First-principles data

Y3Ag3SnS8 (R-3m) was studied in HSE06, where its calculated smallest direct band-gap energy E_g,dir equals 1.46 eV, its calculated band gap including spin-orbit coupling equals 1.05 eV and its calculated minimum direct band gap with spin-orbit coupling equals 1.44 eV.
C11H8AgN5O3 (P-1) was studied in HSE06, where its calculated smallest direct band-gap energy E_g,dir equals 3.44 eV and its calculated band gap including spin-orbit coupling equals 3.39 eV.
CdCa3N (Pm-3m) was studied in HSE06, where its calculated smallest direct band-gap energy E_g,dir equals 0.56 eV.
CeCdP2O8 (I-4m2) was studied in HSE06, where its calculated smallest direct band-gap energy E_g,dir equals 3.13 eV, its calculated band gap including spin-orbit coupling equals 2.94 eV and its calculated minimum direct band gap with spin-orbit coupling equals 2.99 eV.
olivine-type YbNaGeO4 was studied in HSE06, where its calculated smallest direct band-gap energy E_g,dir equals 5.00 eV.
NpLaTl2S4 (P2/m) was studied in HSE06, where its calculated smallest direct band-gap energy E_g,dir equals 2.05 eV.
ScBiTeO6 (P-31c) was studied in HSE06, where its calculated smallest direct band-gap energy E_g,dir equals 3.47 eV, its calculated band gap including spin-orbit coupling equals 3.10 eV and its calculated minimum direct band gap with spin-orbit coupling equals 3.10 eV.
BiYBa2O6 (R-3) was studied in HSE06, where its calculated smallest direct band-gap energy E_g,dir equals 3.80 eV, its calculated band gap including spin-orbit coupling equals 3.85 eV and its calculated minimum direct band gap with spin-orbit coupling equals 3.85 eV.
Bi2LaNa3S6 (C2/m) was studied in HSE06, where its calculated smallest direct band-gap energy E_g,dir equals 3.10 eV, its calculated band gap including spin-orbit coupling equals 2.28 eV and its calculated minimum direct band gap with spin-orbit coupling equals 2.42 eV.
MnZrB2O6 (R-3) was studied in HSE06, where its calculated smallest direct band-gap energy E_g,dir equals 4.77 eV.
Within HSE06, MnPbGe2Cl8 (P-1) is found to have a calculated smallest direct band-gap energy E_g,dir of 4.17 eV and a calculated band gap including spin-orbit coupling of 3.58 eV.
Fe3Ba2O8 (P-1) was studied in HSE06, where its calculated smallest direct band-gap energy E_g,dir equals 2.42 eV.
ErDy2SmN4 (P2/m) was studied in HSE06 (remark: 4f levels left out), where its calculated smallest direct band-gap energy E_g,dir equals 0.79 eV.
Within HSE06, C5H4INO (Pna21) is found to have a calculated smallest direct band-gap energy E_g,dir of 4.32 eV, a calculated band gap including spin-orbit coupling of 4.26 eV and a calculated minimum direct band gap with spin-orbit coupling of 4.29 eV.
Within HSE06, Na6SeO6 (R-3) is found to have a calculated smallest direct band-gap energy E_g,dir of 3.17 eV and a calculated band gap including spin-orbit coupling of 3.05 eV.
Within HSE06, Tl6Br3ClF2 (C2/m) is found to have a calculated smallest direct band-gap energy E_g,dir of 2.60 eV, a calculated band gap including spin-orbit coupling of 2.20 eV and a calculated minimum direct band gap with spin-orbit coupling of 2.37 eV.
Within HSE06, α-bismuth monoiodide is found to have a calculated smallest direct band-gap energy E_g,dir of 1.17 eV and a calculated band gap including spin-orbit coupling of 0.00 eV. As measured, it has a band gap of 0.17 eV (roughly, a direct gap, at 80 K, by angle-resolved photoemission, on a single crystal).
Within HSE06, double perovskite CdSr2TeO6 is found to have a calculated smallest direct band-gap energy E_g,dir of 3.58 eV, a calculated band gap including spin-orbit coupling of 3.53 eV and a calculated minimum direct band gap with spin-orbit coupling of 3.58 eV. When it is measured, the band gap is 3.8 eV (powder, diffuse reflectance).
AuNpO5 (C2/m) was studied in HSE06, where its calculated smallest direct band-gap energy E_g,dir equals 2.22 eV, its calculated band gap including spin-orbit coupling equals 1.64 eV and its calculated minimum direct band gap with spin-orbit coupling equals 1.81 eV.
Within HSE06, Nb8BaO14 (Pbam) is found to have a calculated smallest direct band-gap energy E_g,dir of 0.86 eV and a calculated band gap including spin-orbit coupling of 0.86 eV.
Al3Tl2RbF12 (R-3m) was studied in HSE06, where its calculated smallest direct band-gap energy E_g,dir equals 6.86 eV, its calculated band gap including spin-orbit coupling equals 6.53 eV and its calculated minimum direct band gap with spin-orbit coupling equals 6.58 eV.
Within HSE06, K3ErS3O12 (Pc) (remark: 4f levels left out) is found to have a calculated smallest direct band-gap energy E_g,dir of 7.27 eV.
Within r2SCAN, ScBaAsH2 (Cmcm) is found to have a calculated smallest direct band-gap energy E_g,dir of 0.15 eV.
Within HSE06, AuK2Br7 (I4/mmm) is found to have a calculated smallest direct band-gap energy E_g,dir of 1.92 eV, a calculated band gap including spin-orbit coupling of 1.74 eV and a calculated minimum direct band gap with spin-orbit coupling of 1.90 eV.